antifluorite K2S by DFT-LDA → E_form -1.15 eV per atom [measured: formation enthalpy = -1.315 eV/atom (powder, 298.15 K, National Bureau of Standards selected value from evaluated thermochemical measurements)]
pyrite-type SiAs2 [#205] by LAK → E_form 0.17 eV per atom [measured: SiAs2 (Pbam): formation enthalpy = -11.1 kJ/mol (298 K, direct synthesis drop calorimetry)]
hexagonal RbSc(SeO3)2 [#186] by DFT (PBE) → E_form -1.75 eV per atom
BaMgF4 [Cmc21] by r²SCAN0 → E_form -4.11 eV per atom
scheelite-type CaWO4 by PET-OMATPES (a learned potential that was trained on r²SCAN), at its own relaxed structure and not DFT's → E_form -2.82 eV per atom [measured: formation enthalpy = -392.5 kcal/mol (298 K)]
monoclinic KInSe2 (potassium indium selenide) [#15] by HSE06+D3 (remark: it relaxed far from the starting structure) → E_form -1.06 eV per atom
CsCl-type LuPd [#221] by DFT (PBEsol) → E_form -0.91 eV per atom
alpha-VIr by MS2 → E_form -0.57 eV per atom
monoclinic K2Mo3O10 (potassium molybdenum oxide) [#15] by HSE06+D3 → E_form -1.99 eV per atom
Rb2CuVS4 [Fddd] by BEEF-vdW → E_form -1.08 eV per atom
C15 NbCr2 [#227] by r²SCAN+rVV10 → E_form 0.14 eV per atom [measured: formation enthalpy = -8.701 kJ/mol (drop solution calorimetry)]
half-Heusler HfNiSn [#216] by rev-vdW-DF2 → E_form -0.65 eV per atom
Pb5Ge3O11 [P3] by rev-vdW-DF2 → E_form -1.52 eV per atom
TiAu2 [I4/mmm] by r²SCAN+D4 → E_form -0.49 eV per atom
orthorhombic Ca10Ge16B6O51 [#32] by rVV10 → E_form -2.34 eV per atom
stannite Cu2ZnGeSe4 by PBE+D3 → E_form -0.30 eV per atom
tetragonal Pb2MnO4 (lead manganese oxide) [#114] by r²SCAN+D4 → E_form -1.66 eV per atom
tetragonal Pb4Ga4GeS12 [#114] by HSE06+D3 → E_form -0.71 eV per atom
orthorhombic CaCl2 [Pnnm] by LAK → E_form -2.83 eV per atom [measured: formation enthalpy = -795.8 kJ/mol]
BiMg2VO6 [Pnma] by r²SCAN+D3 → E_form -2.50 eV per atom
orthorhombic Eu3Sb4S9 [#62] by RPBE (remark: it relaxed far from the starting structure) → E_form -0.91 eV per atom
CoPdO2 delafossite by vdW-DF2 → E_form -1.13 eV per atom
TlAsS2 [P21/c] by r²SCAN+rVV10 → E_form -0.33 eV per atom
orthorhombic Rb2CuCl4 (rubidium copper chloride) [#64] by r²SCAN+U+rVV10 → E_form -1.64 eV per atom